{"compound": "Ti₂NbMoS₈", "space_group": "C2/m, monoclinic", "system": "-1% biaxial strain in the (100) plane", "method": "GFN1-xTB (tight binding)", "DOS within ~0.4 eV of EF [states/eV per atom]": 0.921}
{"compound": "AuAgSn2", "space_group": "P3m1", "system": "on the lattice of AuCuSn2", "method": "GGA-PBE", "DOS within ~0.4 eV of EF [states/eV per atom]": 0.329}
{"compound": "cubic KTaO₃", "system": "-4.5% uniaxial strain along [111]", "method": "GGA-PBE", "remark": "doubtful: the result may have an error that comes from the set-up or the analysis", "electron effective mass m* [m_0]": 0.40, "measured": "unstrained KTaO3 (perovskite, Pm-3m): electron mass = 0.8 m_e (density-of-states, Seebeck coefficient)"}
{"compound": "Hf₃Ti₅Si₈", "space_group": "Pmm2, orthorhombic", "system": "at 20 GPa", "method": "LDA", "average volume per atom [Å³ per atom]": 13.3}
{"compound": "LaVO₂S", "space_group": "P4/mmm, tetragonal", "system": "at 4 GPa", "method": "r²SCAN", "remark": "doubtful", "total magnetic moment per atom [Bohr magnetons per atom]": 0.37}
{"compound": "high quartz (SiO₂)", "system": "at 4 GPa", "method": "r²SCAN", "average volume per atom [Å³ per atom]": 13.3, "measured": "SiO2 (P6222) at ambient pressure: volume = 13.23 Å³/atom (diffraction)"}
{"compound": "MoSiC₂", "space_group": "P3m1, trigonal", "method": "GGA-PBE", "DOS within ~0.2 eV of EF [states/eV per atom]": 0.437}
{"compound": "YLaCo2Si2", "space_group": "P4mm", "system": "at 6 GPa", "method": "GGA-PBEsol", "average volume per atom [Å³ per atom]": 16.9}
{"compound": "wurtzstannite Cu₂ZnSnS₄", "method": "SCAN", "remark": "doubtful: it includes the strain energy of another functional's geometry", "formation energy per atom [eV atom⁻¹]": -0.56, "measured": "Cu2ZnSnS4 (I-4): formation enthalpy = -467.6 kJ/mol"}
{"compound": "MgZnCl₄", "space_group": "P4̄m2, tetragonal", "system": "+1% uniaxial strain along [110]", "method": "LAK", "electron effective mass m* [m_0]": 0.44}
{"compound": "SrC₂", "space_group": "C2/c, monoclinic", "system": "on the lattice of CaC2", "method": "HSE", "calculated bandgap energy [eV]": 2.76}
{"compound": "VMoSe₃S", "space_group": "P3m1, trigonal", "system": "on the lattice of WMoSe3S", "method": "optB86b-vdW", "calculated bandgap energy [eV]": 0.00}
{"compound": "Pb₃Ge₅", "space_group": "P3m1, trigonal", "method": "GGA-PBE", "formation energy per atom [eV atom⁻¹]": 0.21}
{"compound": "L12 HfAl₃", "method": "LDA", "remark": "doubtful", "mean Fermi velocity ⟨vF⟩ [10⁵ m/s]": 7.673}
{"compound": "InGa₃AlSb₅", "space_group": "R3m, rhombohedral", "method": "PET-OMAD-S+D3(BJ) (machine-learned potential)", "lowest optical-branch frequency at the BZ center (negative for an imaginary mode) [cm-1]": 25.53}
{"compound": "Si₃C₂Ge", "space_group": "P3m1, trigonal", "system": "at 0.5 GPa", "method": "LDA", "calculated bandgap energy [eV]": 0.00}